CHGNet 0.3.0 (machine-learned potential) gives Si (Ia-3) a ΔE vs. the cubic diamond phase of 118.6 meV atom⁻¹. GGA-PBE predicts that Cd5 Co5 Sr2 (P-6m2) (remark: doubtful) has a density of states within about 0.4 eV of the Fermi energy of 0.995 states/eV per atom. GGA-PBE gives Zr2FeCo3 (R-3m) a magnetization M of 0.50 Bohr magnetons per atom. GGA-PBE predicts that Ge2 Mo1 (Pnma) (ε = +3.6% along [100], all other strain components zero) has a density of states within about 0.4 eV of the Fermi energy of 0.169 states/eV per atom. GGA-PBE predicts that As2 Cd1 Ru1 (R3m) has a calculated band gap of 0.00 eV. MACE-MPA-0+D3(BJ) (machine-learned potential) gives KLiNb2O6 (R3) (remark: doubtful: it relaxed to a cell whose proportions differ from the given one's by over 8%) a V/N of 14.4 Å³ per atom. MACE-MPA-0 (machine-learned potential) gives beta-Si3N4 a V/N of 10.6 Å³ per atom. Experiment gives Si3N4 (P63/m) a volume of 10.39 Å³/atom (200 K, diffraction). PBE0@PBE gives berlinite (AlPO4) (P3121) (+1.5% uniaxial strain along [11-20]) a calculated band gap of 8.35 eV. When unstrained AlPO4 (phase not stated) is measured, the optical gap is 8.1 eV.